{"compound": "tetragonal CaMg2NP", "space_group": "P4/mmm, #123", "method": "MN15", "theoretical band gap Eg [eV]": 2.64}
{"compound": "hexagonal IrNaS2", "space_group": "P6_3/mmc, #194", "method": "DFT-LDA", "theoretical band gap Eg [eV]": 0.69}
{"compound": "monoclinic AgBr5Pb2", "space_group": "C2/c, #15", "method": "PBEsol0+SOC", "theoretical band gap Eg [eV]": 3.04}
{"compound": "CdZn3S4", "space_group": "Amm2", "system": "on the lattice of MgZn3S4", "experiment": "Cd0.25Zn0.75S (alloy, P63mc): band gap = 3.2 eV (film, optical absorption)", "method": "HSE06 hybrid DFT", "theoretical band gap Eg [eV]": 2.97}
{"compound": "tetragonal Nb3Ta4V", "space_group": "P4/mmm, #123", "method": "DFT-LDA", "theoretical band gap Eg [eV]": 0.00}
{"compound": "SrZrAs2O8", "space_group": "C2/m", "method": "HSE06 hybrid DFT", "theoretical band gap Eg [eV]": 5.43}
{"compound": "Mg4SSe3", "space_group": "Pm-3m", "system": "-0.8% uniaxial strain along [110]", "method": "optPBE-vdW", "theoretical band gap Eg [eV]": 1.93}
{"compound": "trigonal Ge2Se5Sn4Te", "space_group": "P3m1, #156", "system": "-1.5% isotropic strain within the (11-20) plane", "method": "HSE06 hybrid DFT", "theoretical band gap Eg [eV]": 0.32}
{"compound": "rhombohedral CsLaS2", "space_group": "R-3m, #166", "method": "DD-RSH-CAM", "theoretical band gap Eg [eV]": 3.93}
{"compound": "Mg2CdZnS4", "space_group": "Cm", "method": "DFT (PBEsol)", "theoretical band gap Eg [eV]": 2.23}
{"compound": "rhombohedral CaMgS2", "space_group": "R-3m, #166", "method": "r²SCAN-L", "theoretical band gap Eg [eV]": 3.04}
{"compound": "monoclinic AuCaLi", "space_group": "Cm, #8", "experiment": "AuCaLi (Pnma): band gap = 0 eV (metallic, no gap)", "method": "HSE06 hybrid DFT", "theoretical band gap Eg [eV]": 0.00}
{"compound": "Pt9CdIn2", "space_group": "P-3m1", "method": "HISS", "theoretical band gap Eg [eV]": 0.00}
{"compound": "PbSi4O9", "space_group": "C2", "method": "DD-PBE0", "theoretical band gap Eg [eV]": 6.13}
{"compound": "VSnS2Se2", "space_group": "P-3m1", "system": "on the lattice of NbSnS2Se2", "method": "r²SCAN+rVV10", "theoretical band gap Eg [eV]": 0.00}
{"compound": "tetragonal Mo2PSi", "space_group": "P4mm, #99", "method": "rVV10", "theoretical band gap Eg [eV]": 0.00}
{"compound": "hexagonal Pd2Ge", "space_group": "P-62m", "system": "+3% biaxial strain in the (0001) plane", "method": "HISS", "theoretical band gap Eg [eV]": 0.00}
{"compound": "orthorhombic NbSiW", "space_group": "Pnma, #62", "method": "rVV10", "theoretical band gap Eg [eV]": 0.00}
{"compound": "Ba2Cu", "space_group": "Amm2", "method": "HSE06 hybrid DFT", "theoretical band gap Eg [eV]": 0.00}
{"compound": "rhombohedral ordered Cd0.75Zn0.25Te", "space_group": "R3m, #160", "method": "HSE06 hybrid DFT", "theoretical band gap Eg [eV]": 1.54}
{"compound": "tetragonal Cd3S4Sn", "space_group": "I-42m, #121", "system": "lattice fixed to that of Cd3SnSe4", "method": "DFT-LDA", "theoretical band gap Eg [eV]": 1.14}
{"compound": "trigonal In2NP", "space_group": "P3m1, #156", "system": "+1.5% isotropic strain within the (0001) plane", "method": "HSEsol", "theoretical band gap Eg [eV]": 0.00}
{"compound": "GaAlAs2", "space_group": "Pmc21", "method": "SCAN0", "theoretical band gap Eg [eV]": 2.59}
{"compound": "monoclinic HRbS", "space_group": "P2_1/m, #11", "system": "+0.75% isotropic strain within the (010) plane", "method": "RS-DDH", "theoretical band gap Eg [eV]": 5.81}
{"compound": "hexagonal Cd2Ti", "space_group": "P6/mmm, #191", "method": "DFT-LDA", "theoretical band gap Eg [eV]": 0.00}
{"compound": "Ga2Te5", "space_group": "Cmc21", "experiment": "Ga2Te5 (I4/m): smallest direct gap = 1.36 eV (film, optical absorption corrected for scattering)", "method": "mTASK", "theoretical band gap Eg [eV]": 1.23}
{"compound": "hexagonal OSr", "space_group": "P6_3/mmc, #194", "system": "lattice fixed to that of BaO", "experiment": "unstrained OSr (Fm-3m): band gap = 5.8 eV", "method": "MN12-SX", "theoretical band gap Eg [eV]": 3.20}
{"compound": "tetragonal N3Ti2Y", "space_group": "I4/mmm, #139", "system": "at p = 6 GPa", "method": "rMS-RPBEl", "theoretical band gap Eg [eV]": 0.00}
{"compound": "tetragonal ordered PbS0.5Se0.5", "space_group": "I4_1/amd, #141", "system": "at p = 1 GPa", "experiment": "PbS0.5Se0.5 (alloy, Fm-3m) at ambient pressure: band gap = 0.33 eV (300 K)", "method": "r²SCAN-L", "theoretical band gap Eg [eV]": 0.62}
{"compound": "triclinic ordered GaSe0.75S1.25", "space_group": "P1, #1", "method": "mBJ", "theoretical band gap Eg [eV]": 1.78}
{"compound": "Mg3ZnO4", "space_group": "P-6m2", "system": "+1.5% biaxial strain in the (0001) plane", "method": "HLE17", "theoretical band gap Eg [eV]": 3.75}
{"compound": "orthorhombic Al2As3In", "space_group": "Imm2, #44", "system": "-3.6% isotropic strain within the (001) plane", "method": "HSE12", "theoretical band gap Eg [eV]": 1.96}